| formula | symmetry | case | functional | remark | result | measured |
|---|---|---|---|---|---|---|
| rhombohedral PbSi4C2Ge3 | R3m | -1.2% biaxial strain parallel to (0001) | DFT-LDA | - | electronic density of states near the Fermi level (within about 0.2 eV) 0.257 states/eV per atom | - |
| rock-salt HfN | Fm-3m | - | GGA-PBE | - | electronic density of states near the Fermi level (within about 0.2 eV) 0.299 states/eV per atom; mean Fermi speed 11.07 10⁵ m/s | - |
| NbTi2Al6 | C222 | - | GGA-PBEsol | - | electronic density of states near the Fermi level (within about 0.2 eV) 1.067 states/eV per atom | - |
| orthorhombic HfTaV2Si4 (hafnium tantalum vanadium silicide) | Pmmm | - | GGA-PBE | - | electronic density of states near the Fermi level (within about 0.2 eV) 0.614 states/eV per atom | - |
| RhO2 (rhodium oxide) | - | ultrathin sheet, -2% in-plane biaxial strain | GGA-PBE | - | electronic density of states near the Fermi level (within about 0.2 eV) 1.007 states/eV per atom; E_strain 13.04 meV/atom; average in-plane stress (tensile positive) -3.843 N/m | - |
| ScNbSn4 | F222 | +3% biaxial strain in the (010) plane | r2SCAN meta-GGA | - | electronic density of states near the Fermi level (within about 0.2 eV) 0.439 states/eV per atom | - |
| TiWRh4 | F-43m | - | GGA-PBE | - | electronic density of states near the Fermi level (within about 0.2 eV) 1.563 states/eV per atom | - |
| rhombohedral Zr2TaNb2N5 (zirconium tantalum niobium nitride) | R3m | - | AM05 | - | electronic density of states near the Fermi level (within about 0.2 eV) 0.413 states/eV per atom | - |
| tetragonal Be | P4_2/mnm | - | r2SCAN meta-GGA | - | electronic density of states near the Fermi level (within about 0.2 eV) 0.074 states/eV per atom | - |
| HfPdSe4 | P2/m | on the lattice of HfPdTe4 | rev-vdW-DF2 | - | electronic density of states near the Fermi level (within about 0.2 eV) 0.257 states/eV per atom | - |
| TiN | P63/mmc | - | r²SCAN+rVV10 | - | electronic density of states near the Fermi level (within about 0.2 eV) 0.492 states/eV per atom | - |
| β′-AgZn | - | - | GGA-PBE | - | electronic density of states near the Fermi level (within about 0.2 eV) 0.244 states/eV per atom; mean Fermi speed 15.03 10⁵ m/s; polycrystalline shear modulus in the Voigt-Reuss-Hill approximation 21.53 GPa; Young's modulus E in the Hill approximation 60.08 GPa; elastic tensor component C11 100.2 GPa; elastic tensor component C12 93.16 GPa | C11 = 101.9 GPa (ultrasonic pulse-echo data of Matsuo 1980) |
| rutile VO2 | - | +2% [001] uniaxial strain | DFT-LDA | - | electronic density of states near the Fermi level (within about 0.2 eV) 0.684 states/eV per atom; spin polarization near the Fermi level 35.53 %; largest single-site spin moment (m_max) 0.603 μ_B; E_strain 1.379 meV/atom; uniaxial normal stress (compression negative) 2.150 GPa | - |
| fcc Au | - | - | GGA-PBE | - | electronic density of states near the Fermi level (within about 0.2 eV) 0.293 states/eV per atom; mean Fermi speed 13.26 10⁵ m/s; polycrystalline shear modulus in the Voigt-Reuss-Hill approximation 19.56 GPa; Young's modulus E in the Hill approximation 56.05 GPa; elastic tensor component C11 154.7 GPa; elastic tensor component C12 132.1 GPa | shear modulus = 28 GPa (fcc, 293 K), Young's modulus = 81 GPa (hard), C11 = 186 GPa (fcc, single crystal, 298 K), C12 = 163.1 GPa (fcc, 298 K) |
| NaSb | P4/mmm | - | AM05 | doubtful | electronic density of states near the Fermi level (within about 0.2 eV) 0.366 states/eV per atom | - |
| trigonal GeSiCSn | P3m1 | - | DFT-LDA | - | electronic density of states near the Fermi level (within about 0.2 eV) 0.214 states/eV per atom | - |
| AuIn4 | C2/m | +2% biaxial strain in the (100) plane, other dimensions held | MS2 | - | electronic density of states near the Fermi level (within about 0.2 eV) 0.408 states/eV per atom | - |
| trigonal ZrTaCN | P3m1 | -1.5% biaxial strain parallel to (0001), zero out-of-plane strain | r²SCAN+rVV10 | - | electronic density of states near the Fermi level (within about 0.2 eV) 0.205 states/eV per atom; mean Fermi speed 5.549 10⁵ m/s | - |
| orthorhombic MgScGe2 (magnesium scandium germanide) | Amm2 | +1.6% biaxial strain parallel to (001) | GGA-PBEsol | - | electronic density of states near the Fermi level (within about 0.2 eV) 0.474 states/eV per atom; mean Fermi speed 4.146 10⁵ m/s; E_strain 5.095 meV/atom; avg. in-plane stress (+ = tension) 2.722 GPa | - |
| Ti2WSi2Ge4 | C2 | +2.4% uniaxial strain along [010], other dimensions held | r2SCAN meta-GGA | - | electronic density of states near the Fermi level (within about 0.2 eV) 0.291 states/eV per atom; E_strain 7.367 meV/atom; uniaxial normal stress (compression negative) 6.514 GPa | - |
| CdNi3O4 | Pm-3m | - | GGA-PBE | - | electronic density of states near the Fermi level (within about 0.2 eV) 0.222 states/eV per atom | - |
| monoclinic PtPd2NiSi4 (platinum palladium nickel silicide) | Pm | +0.75% biaxial strain parallel to (001) | r2SCAN meta-GGA | - | electronic density of states near the Fermi level (within about 0.2 eV) 0.266 states/eV per atom | - |
| trigonal BiNb2SbS4 | P-3m1 | lattice parameters set to BiNb2AsS4 values | WC | doubtful | electronic density of states near the Fermi level (within about 0.2 eV) 0.207 states/eV per atom | - |
| NbMoSe2Te2 | - | ultrathin sheet | GGA-PBEsol | - | electronic density of states near the Fermi level (within about 0.2 eV) 0.473 states/eV per atom | - |
| TaWMoS6 (tantalum tungsten molybdenum sulfide) | - | ultrathin sheet, +2.4% in-plane biaxial strain | r²SCAN+SOC | - | electronic density of states near the Fermi level (within about 0.2 eV) 0.209 states/eV per atom; E_strain 18.39 meV/atom; average in-plane stress (tensile positive) 3.859 N/m | - |
| WC-type NbN | - | at a pressure of 9 GPa | GGA-PBEsol | - | electronic density of states near the Fermi level (within about 0.2 eV) 0.118 states/eV per atom | - |
| rhombohedral ordered Ga0.5Al0.5 | R-3m | - | rSCAN | - | electronic density of states near the Fermi level (within about 0.2 eV) 0.376 states/eV per atom; mean Fermi speed 15.10 10⁵ m/s | - |
| trigonal InAuSb2 (indium gold antimonide) | P3m1 | - | rSCAN | - | electronic density of states near the Fermi level (within about 0.2 eV) 0.517 states/eV per atom; mean Fermi speed 6.684 10⁵ m/s | - |
| tetragonal AgSi2 (silver silicide) | I4/mcm | lattice parameters set to CuSi2 values | r2SCAN meta-GGA | - | electronic density of states near the Fermi level (within about 0.2 eV) 0.411 states/eV per atom | - |
| Sb | Pm-3m | at 6 GPa | GGA-PBEsol | doubtful | electronic density of states near the Fermi level (within about 0.2 eV) 0.436 states/eV per atom | - |
| orthorhombic CoNiGeSi | Pmm2 | -1.2% biaxial strain parallel to (010) | GGA-PBEsol | - | electronic density of states near the Fermi level (within about 0.2 eV) 0.514 states/eV per atom; mean Fermi speed 3.173 10⁵ m/s; E_strain 2.295 meV/atom; avg. in-plane stress (+ = tension) -2.942 GPa | - |
| Ge2Ga2Te5 | P-3m1 | - | SCAN | - | electronic density of states near the Fermi level (within about 0.2 eV) 0.353 states/eV per atom | - |